First-principles data

1. Ba3Ir2O9 (space group P-6m2): HSE06 calculated band gap E_g 2.14 eV
2. Cs2CdGeTe4 (space group Fddd): HSE06 calculated band gap E_g 1.54 eV
3. ScPSe4 (space group C2/m): HSEsol calculated band gap E_g 1.54 eV
4. Na2SnBi (space group P4/mmm): r²SCAN+rVV10 calculated band gap E_g 0.00 eV
5. LiBiTe2 (space group R-3m): HSE06 calculated band gap E_g 1.59 eV
6. Mo3SiC (space group Cmcm): r²SCAN calculated band gap E_g 0.00 eV
7. Zn5(NH3)2(NO3)2(OH)8 (space group C2/m): HSE06 calculated band gap E_g 4.85 eV
8. Sr3Lu4O9 (space group P2/m): r²SCAN0 calculated band gap E_g 5.43 eV
9. BaSnGe (space group Pnma): HSE06 calculated band gap E_g 0.57 eV
10. NiCoMn2O6 (space group R3): r²SCAN+U calculated band gap E_g 1.83 eV
11. MgCd2V2O8 (space group P2_1/c): HSE06 calculated band gap E_g 4.30 eV
12. Bi12WMo3Te2O36 (space group P1): r²SCAN calculated band gap E_g 2.14 eV
13. ZrTi4Sn3O16 (space group Pc): TASK calculated band gap E_g 3.49 eV
14. TiGe3O8 (space group Cmmm): HSE06 calculated band gap E_g 3.54 eV
15. Rb2LiTaO4 (space group Pca2_1): r²SCANh calculated band gap E_g 5.65 eV
16. Li2MgTaNb3O8 (space group R-3m): HSE06 calculated band gap E_g 2.26 eV
17. rock-salt SrTe (space group Fm-3m): r²SCANh calculated band gap E_g 2.66 eV [measured: smallest direct gap = 3.6 eV (optical spectroscopy)]
18. Mg2CoH6 (space group Fm-3m): r²SCAN calculated band gap E_g 0.00 eV
19. K4TeO5 (space group I4): HSE06 calculated band gap E_g 3.49 eV
20. CdZnO2 (space group P3m1): HSE06 calculated band gap E_g 1.49 eV
21. Ra4ZrTi2SnO12 (space group R-3m): G0W0 with spin-orbit coupling calculated band gap E_g 4.42 eV
22. HfI2 (space group P6_3/mmc): HSE06+D3 calculated band gap E_g 0.69 eV
23. BaAg4Al (space group P-6m2): r²SCAN calculated band gap E_g 0.00 eV
24. Ca2AgO3 (space group Aem2): HSE06 calculated band gap E_g 1.01 eV
25. CuCd2GaTe4 (space group I-4): HSE06 calculated band gap E_g 1.32 eV
26. CePd6O8 (space group Cmmm): HSE06 calculated band gap E_g 0.55 eV
27. V2Mo6MnFe (space group R3m): r²SCAN calculated band gap E_g 0.00 eV
28. PbGeTe2 (space group R3m): r²SCAN+rVV10 calculated band gap E_g 0.84 eV
29. Pd2Ga2O7 (space group C2/m): HSE06 calculated band gap E_g 3.06 eV
30. MgS2O6Cl2 (space group P-3): HSE06 calculated band gap E_g 6.39 eV
31. Na2Ba4Sn7Sb2O24 (space group P-1): r²SCAN calculated band gap E_g 2.78 eV
32. Cs2ErAlO4 (space group I-4): PBE0 (remark: 4f levels left out) calculated band gap E_g 5.75 eV